Computed values

formula & space group & system & experiment & theory & volume [Å3/atom] \\
\hline
VRh3 & R-3m & - & VRh3 (Pm-3m): volume = 13.55 Å³/atom (diffraction) & HSE06 hybrid DFT & 13.2 \\
Rb4ZnSb2 & R-3m & - & - & DFT (PBEsol) & 46.1 \\
Na2AsInTe4 & P2/m & - & - & r2SCAN meta-GGA & 29.5 \\
RbK3O2 & P-4m2 & - & - & DFT (PBEsol) & 22.3 \\
MgScB4 & Pmmm & 1/1 superlattice & - & mBEEF & 9.7 \\
Nb4Mo & I4/m & +0.5% biaxial strain parallel to (001) & - & DFT (PBEsol) & 17.1 \\
In2Ga2AlAs5 & I-4m2 & +0.8% biaxial strain parallel to (001) & - & PET-OMat-S (machine-learned potential) & 26.2 \\
Lu2HfC2 & Immm & - & - & HSE06 hybrid DFT & 17.0 \\
ordered GaP0.5Sb0.5 & Cm & - & - & HISS & 23.8 \\
ReAlSn & I4mm & - & - & WC & 16.4 \\
TiRhAl2 & I4/mmm & pressurized to 4.5 GPa & - & r2SCAN meta-GGA & 14.2 \\
La2Co8AlGa & Immm & - & - & DFT (PBEsol) & 14.4 \\
TaNi2As2 & P-3m1 & - & - & HSE06 hybrid DFT & 15.0 \\
ordered CdS0.8Se0.2 & Cm & +4.5% [010] uniaxial strain & - & r2SCAN meta-GGA & 26.3 \\
Ga4PAs2Sb & I-4 & -2% [110] uniaxial strain & - & LC-ωPBE & 22.1 \\
AlN & F-43m & - & AlN (P63mc): volume = 10.43 Å³/atom (diffraction) & vdW-DF2 & 10.9 \\